Simulation summary

Task: estimate the r2SCAN result for orthorhombic ScIrGa₂ [Cmcm] (pressure: 6 GPa).
Answer: theoretical band gap 0.00 eV

Q: What does SCAN0 give for monoclinic SrV₂O₆ [C2/m] (lattice parameters set to CaV₂O₆ values)?
A: The theoretical band gap is 5.56 eV.

Q: What does r2SCAN give for orthorhombic CsAuCdSe₂ [Cmme]?
A: The theoretical band gap is 2.25 eV.

Task: estimate the OFR2 result for LuTe [P4/nmm].
Answer: theoretical band gap 0.00 eV

Task: estimate the TM result for Ga4NP2As [Pmm2] (on the lattice of Al4NP2As).
Answer: theoretical band gap 0.48 eV

Task: estimate the HSE06 result for BeZnSnPbP4 [I-4].
Answer: theoretical band gap 0.95 eV

Q: What does PBEsol0 give for tetragonal BeCu₂GeSe₄ [I-4]?
A: The theoretical band gap is 2.27 eV.

Q: What does LDA give for tetragonal Ag₂GaAlS₄ [I-4]?
A: The theoretical band gap is 1.31 eV.

Q: What does PBEsol give for tetragonal BaMoRuAs₂ [I-4m2]?
A: The theoretical band gap is 0.00 eV.

Q: What does r²SCAN+SOC give for hexagonal CoTe [P6₃/mmc]?
A: The theoretical band gap is 0.00 eV.

Task: estimate the LDA+SOC result for TaSe2 [R-3m] (+3% biaxial strain in the (0001) plane, other dimensions held).
Answer: theoretical band gap 0.00 eV
Experiment gives unstrained TaSe2 (P63/mmc) a band gap of 0 eV (a metal, no gap).

Task: estimate the PBEsol+SOC result for Nb3Co2Mg3 [P-62m].
Answer: theoretical band gap 0.00 eV

Task: estimate the HSE06 result for tetragonal ordered Ge₀.₂₅Si₀.₇₅ [P-4m2].
Answer: theoretical band gap 1.09 eV

Task: estimate the RS-DDH result for chalcopyrite CuGaTe₂ (uniaxial strain ε = +1.5% along [001]).
Answer: theoretical band gap 1.01 eV
In the lab, unstrained CuGaTe2 (chalcopyrite, I-42d) shows a band gap of 1.23 eV.

Task: estimate the DSH result for rhombohedral Ba₄As₂HBr [R-3m] ((0001)-plane biaxial strain: -1.5%).
Answer: theoretical band gap 2.50 eV

Q: What does optB88-vdW give for orthorhombic Ba₄SiGeO₈ [Pmn2₁] (pressure: 8 GPa)?
A: The theoretical band gap is 4.96 eV.

Q: What does HSE06 give for LiInS2 [Pmn21]?
A: The theoretical band gap is 2.22 eV.
Experiment gives LiInS2 (orthorhombic, Pna21) a band gap of 3.57 eV.

Task: estimate the HSE06+D3 result for triclinic AgAuN₄Te₂ [P-1] (uniaxial strain ε = +0.75% along [010]).
Answer: theoretical band gap 0.68 eV

Q: What does LAK give for Ti2Ag [I4/mmm] (-0.5% uniaxial strain along [001])?
A: The theoretical band gap is 0.00 eV.

Q: What does r2SCAN give for tetragonal Be₂SnGeAs₄ [I-4] ((001)-plane biaxial strain: +2%)?
A: The theoretical band gap is 0.90 eV.

Task: estimate the rev-vdW-DF2 result for tetragonal Mg₂CdZnO₄ [I-42m].
Answer: theoretical band gap 1.40 eV

Task: estimate the BEEF-vdW result for osbornite (TiN).
Answer: theoretical band gap 0.00 eV
In the lab, TiN (Fm-3m) shows a band gap of 0 eV (rock-salt (B1), a metal, no gap).

Q: What does mTASK give for rhombohedral Sc₅Al₂N₇ [R-3m]?
A: The theoretical band gap is 1.22 eV.

Q: What does r²SCAN-L give for tetragonal MoSbBi [I4/mmm]?
A: The theoretical band gap is 0.00 eV.

Task: estimate the HSE06 result for ScIrCu [Cmcm].
Answer: theoretical band gap 0.00 eV

Task: estimate the Hartree-Fock result for trigonal GeSi₅ [P3m1] ((0001)-plane biaxial strain: -1.5%).
Answer: theoretical band gap 6.25 eV

Q: What does HISS give for rhombohedral CdBr₂ [R-3m]?
A: The theoretical band gap is 4.62 eV.

Q: What does HSE06 give for monoclinic AuSbTe [C2/c]?
A: The theoretical band gap is 0.65 eV.

Q: What does revM11 give for hexagonal CsRbLa₂O₄ [P-6m2] ((0001)-plane biaxial strain: +3%)?
A: The theoretical band gap is 9.51 eV.

Task: estimate the HSE06 result for trigonal Y₃PS₂ [P-3m1].
Answer: theoretical band gap 0.00 eV

Q: What does GFN1-xTB (tight binding) give for trigonal AlB₅N₆ [P3m1] (pressure: 2.5 GPa)?
A: The theoretical band gap is 0.85 eV.

Task: estimate the PBEsol result for cubic SrZrF₆ [Fm-3m].
Answer: theoretical band gap 7.12 eV